DFT results

| compound | symmetry | functional | result | experiment |
|---|---|---|---|---|
| La2Rh4AuSb3 | P-4m2 | r²SCAN | shear modulus 29.8 GPa; Young's modulus 82.9 GPa; Poisson ratio 0.39; density 9.75 g/cm³; hydrostatic bulk modulus 125 GPa; universal anisotropy index 1.1 | - |
| UGe3S6 | P2_1/m, No. 11 | r2SCAN+rVV10 | volume 23.1 Å³ per atom | - |
| La6AgAl | I4/mmm, No. 139 | r²SCAN | interband ε2 (3 eV) 8.4; interband ε2 (5 eV) 4.0 | - |
| CoPd7 | Fm-3m | r²SCAN | plasma frequency 6.30 eV; rms Fermi velocity 4.78 ×10⁵ m/s; resistivity times mean free path 7.45 ×10⁻¹⁶ Ω m²; spin polarisation of current 5 % | - |
| KNa7Pb2O7 | P2_1/c, No. 14 | r2SCAN shifted to the HSE06 gap | refractive index at 589 nm (at 18° from a) 1.98; refractive index at 589 nm (along b) 1.99; refractive index at 589 nm (at 18° from c) 2.00 | - |
| Rb5NpO6 | C2/m, No. 12 | r2SCAN shifted to the HSE06 gap | refractive index at 589 nm (at 5° from a) 1.83; refractive index at 589 nm (along b) 1.83; refractive index at 589 nm (nearly perpendicular to the ab plane) 1.85 | - |
| TlP5 | Pmc21 | r²SCAN | distance to the next valence band 0.00 eV | - |
| AmOS | Cmce, No. 64 | HSE | calculated band gap 2.01 eV | - |
| NdYbSe3 | Cmcm | r2SCAN+rVV10 | plasma frequency 0.61 eV; rms Fermi velocity 1.32 ×10⁵ m/s; resistivity times mean free path 250 ×10⁻¹⁶ Ω m²; lowest plasma frequency 0.46 eV; highest plasma frequency 0.75 eV; resistivity times mean free path along best axis 193 ×10⁻¹⁶ Ω m² | - |
| La2CuAlS5 | Cmc2_1, No. 36 | r2SCAN shifted to the HSE06 gap | refractive index at 589 nm (along a) 2.95; refractive index at 589 nm (along b) 2.92; refractive index at 589 nm (along c) 2.90 | - |
| RbPaN2 | R-3m, No. 166 | r²SCAN | electrons per atom (filled shells, N 2p) 3.9; band centre from the valence band top (filled shells, N 2p) -1.51 eV | - |
| BaAg2In | P63/mmc | r²SCAN | elastic constant (C11) 85.4 GPa; elastic constant (C12) 35.2 GPa; elastic constant (C13) 22.1 GPa; elastic constant (C33) 48.7 GPa; elastic constant (C44) 11.9 GPa | - |
| ScPd2Al4 | Pnma, No. 62 | r²SCAN | mean Bader charge (Sc) 1.50 e; mean Bader charge (Pd) -3.37 e; mean Bader charge (Al) 1.31 e | - |
| Ta2PdPt9 | P4/mmm | r²SCAN | field gradient Vzz (Ta) -2.13 ×10²¹ V/m²; field gradient's asymmetry (Ta) 0.00; quadrupole coupling size (Ta) 163 MHz; highest NQR line (Ta) 35.0 MHz; field gradient Vzz (Pd) -2.72 ×10²¹ V/m²; field gradient's asymmetry (Pd) 0.00 | - |
| Ba3TeO6 | P2_1/c, No. 14 | r²SCAN | mean Bader basin volume (Ba) 23.9 Å³; mean Bader basin volume (Te) 8.6 Å³; mean Bader basin volume (O) 15.1 Å³ | - |
| LaScPt | P4/nmm, No. 129 | r²SCAN | interband ε2 (0.5 eV) 48; interband ε2 (0.75 eV) 17; interband ε2 (1 eV) 15; interband ε2 (1.25 eV) 18; interband ε2 (1.5 eV) 19; interband ε2 (2 eV) 19 | - |
| Ba2ZrWO6 | I4/mmm | r2SCAN+U | nearest neighbours (W–O) 2.02 Å; nearest neighbours (Zr–O) 2.09 Å; nearest neighbours (Ba–O) 2.91 Å | - |
| BiScTeO6 | P-31c, No. 163 | GW (G₀W₀@r2SCAN) | calculated least direct gap 4.05 eV; quasiparticle weight at valence top 0.78; quasiparticle weight at conduction bottom 0.81; calculated band gap with spin-orbit coupling 3.75 eV; calculated least direct gap with spin-orbit coupling 3.75 eV | - |
| Pb3Ga3SbSi2O14 | P321, No. 150 | r2SCAN shifted to the HSE06 gap | refractive index at long wavelengths 1.95; electronic permittivity 3.79; refractive index at 589 nm 1.99; birefringence at long wavelengths 0.003; birefringence at 589 nm 0.004; Abbe number 32 | - |
| Mg8InAl2 | Imm2, No. 44 | r²SCAN | mean Bader charge (Mg) 1.30 e; mean Bader charge (In) -3.22 e; mean Bader charge (Al) -3.59 e | - |
| ScPd5 | P-62m, No. 189 | r²SCAN | bulk modulus 166 GPa | - |
| double perovskite Sr2NiReO6 | - | r2SCAN+U | interband ε2 (3 eV) 0.79; interband ε2 (5 eV) 3.2 | - |
| Fe5Pd | Cmmm, No. 65 | r²SCAN | magnetisation 2.26 T; spin polarisation at Fermi level -55 % | - |
| C8H6ClNO4 | P-1, No. 2 | r2SCAN+rVV10 | volume 10.3 Å³ per atom | volume 11.35 Å³/atom (293 K, diffraction) |